First-principles data

compound, space group, case, theory, calculated smallest valence-to-conduction band gap at the same k-point [eV], experiment
HgCl2 (mercuric chloride), "P3m1, trigonal", -, HSE06 hybrid DFT, 3.338, HgCl2 (Pnma): band gap = 4.4 eV
BaNb2O6 (barium metaniobate), "C2/m, monoclinic", -, WC, 3.648, "BaNb2O6 (C2221): band gap = 3.77 eV (powder, diffuse reflectance)"
S1 Se1 Te2 Zn4, "Cm, monoclinic", -, HSEsol, 1.327, -
As1 Cu1 Na2, "Cmcm, orthorhombic", +1% strain applied along the [001] axis, r2SCAN meta-GGA, 0.943, -